We ran AM05 on ordered Na2S0.5Se0.5 in P4/mmm (ε_biax = +1% in the (001) plane) and found that its calculated band gap is 2.3 eV. When IInLiP in R3m (at 0.5 GPa) is calculated with DFT (PBEsol), the average electron effective mass is 0.40 m0. When cubic I6Rb2Sn (ε_biax = -1.2% in the (001) plane) is calculated with DFT (PBE), the volume per atom is 46 A^3/atom. In the lab, unstrained I6Rb2Sn (Fm-3m) shows a volume of 43.36 Å³/atom (diffraction). We ran PET-OMat-S (machine-learned potential) on Si11Sn in R3 and found that its bulk elastic modulus is 80 GPa. We ran HSE03 on WPtS4 in C2/m (at 3 GPa) and found that its calculated band gap is 0.7 eV. When Co9Ta2W in R3m ([11-20] axis strained uniaxially by -0.75%) is calculated with DFT (PBEsol), the volume per atom is 11 A^3/atom. When InGaAlAs3 in Cm is calculated with DFT (PBE), the E_form is -0.3 eV per atom. When Br4FLi5 in I4/mmm is calculated with DFT (PBEsol), the volume per atom is 19 A^3/atom. When ordered Sn0.25Ge0.75O2 in Pmmm is calculated with DFT (PBE), the calculated minimum vertical band gap is 0.767 eV. We ran PET-OMat-S+D3(BJ) (machine-learned potential) on ordered Sn0.25Si0.25Ge0.5 in Cm ([100] axis strained uniaxially by +2%) and found that its volume per atom is 25 A^3/atom. When GeMnPd in P-62m (spin polarisation off) is calculated with DFT (PBE), the unit-cell parameter a is 6.345 Å, the unit-cell parameter c is 3.695 Å, the ρ_calc is 9.048 g/cc and the ⟨dNN⟩ is 2.473 Å. In experiments on GeMnPd (P-62m), a = 6.639, c = 3.577 Å (diffraction). We ran mBJ on Ba2ZrSnO6 in P4/mmm (+2.4% biaxial strain in the (001) plane) and found that its average electron effective mass is 0.34 m0. When Mo2NbTi in Imm2 is calculated with DFT (PBEsol), the unit-cell parameter a is 3.157 Å, the b-axis lattice constant is 4.418 Å, the unit-cell parameter c is 9.106 Å, the ρ_calc is 8.700 g/cc and the ⟨dNN⟩ is 2.692 Å. We ran DFT (PBE) on LiCo6B4 in P-6m2 (remark: doubtful: the average over energy may be far from the value at the Fermi level itself, and can even change the other way) and found that its mean density of states in a window of roughly ±0.4 eV centred on EF is 0.807 states/eV per atom. When GaO4ScZn in R3m is calculated with DFT (PBE) (remark: doubtful), the hole conductivity effective mass (directional harmonic mean) is 1.274 m0. When Nb3O9Pb2Sn in P-3m1 is calculated with RPBE (remark: doubtful: it includes the strain energy of another functional's geometry), the E_form is -1.8 eV per atom.